Compound; Symmetry; Case; Method; Remark; Result; lab value
CaMg4Sn3; P4/mmm; neutral Ca-on-Sn antisite defect (Ca_Sn) (8-fold site), 32-atom simulation cell; r²SCAN; -; "mean outward displacement of first-shell atoms from the defect site 0.223 Å; max. displacement of host atoms 0.424 Å"; -
CaSn2Bi2; R-3m; -; PBEsol; -; cell volume per atom 31.4 Å^3/atom; -
AgCu2Al; P4mm; (110) surface, 6.5 Å film; LDA; doubtful: the k-mesh, or the interpolation on it, may be too coarse; average DOS within approximately ±0.2 eV of the Fermi level 0.335 states/eV per atom; -
CaCu2Al2; I4/mmm; (100) facet, d_slab = 6.2 Å; PBEsol; doubtful; average DOS within approximately ±0.2 eV of the Fermi level 0.578 states/eV per atom; -
Sc2Ni6Si; -; (100) thin film, film thickness ~8 Å, plane indexed on the ordered lattice; HSEsol; -; WF 3.93 eV; -
molybdenum diarsenide; C2/m; (010) facet, d_slab = 6.6 Å; PBEsol; -; average DOS within approximately ±0.2 eV of the Fermi level 0.677 states/eV per atom; -
ordered AlP0.8Sb0.2; I-4; (100) facet, d_slab = 4.4 Å; SCAN+rVV10; doubtful: it includes the strain energy of another functional's geometry; surface energy per unit area 1.29 J/m²; -
Mg2Cd2Se3Te; Cm; neutral Cd-on-Mg antisite (site 1 of 2), 32-atom cell; GW (G0W0 from PBE); -; "theoretical max. energy gap near EF 1.793 eV; theoretical energy of the lowest unoccupied state relative to the highest occupied state 1.793 eV"; -
FePtPd2Ni4; Pmmm; -; PBEsol; -; "average DOS within approximately ±0.4 eV of the Fermi level 1.208 states/eV per atom; spin polarization near the Fermi level -41.67 %; maximum local spin moment 3.005 μ_B"; -
Ga4AsSb3; Cm; neutral As vacancy (site 1 of 2), 32-atom cell, from the pure elements; WC; doubtful: it includes the strain energy of another functional's geometry; formation energy 2.68 eV; -
IrRhZnSn; -; (110) film, about 9 Å thick, with Ru for the outermost Ir; PBEsol; doubtful; average DOS within approximately ±0.2 eV of the Fermi level 0.563 states/eV per atom; -
gamma-gallium selenide; -; -; r2SCAN0; -; "theoretical max. energy gap near EF 2.776 eV; theoretical energy of the lowest unoccupied state relative to the highest occupied state 2.776 eV"; band gap = 2.0 eV
CoPtNi2Si5; P3m1; -; optB88-vdW; -; average DOS within approximately ±0.4 eV of the Fermi level 0.380 states/eV per atom; -
VNi2Ga; I4/mmm; (100) facet, d_slab = 3.9 Å; PBEsol; -; WF 4.78 eV; -
RhAsP; P21; (100) surface, 16.2 Å film; HSE12; -; ionization energy 5.55 eV; -
GaAlO3; Cm; Pb dopant on a Ga site (Pb_Ga) (site 2 of 3), 1 of 9 replaced; LDA; doubtful: it includes the strain energy of another functional's geometry; substitution energy E_sub 3.45 eV; -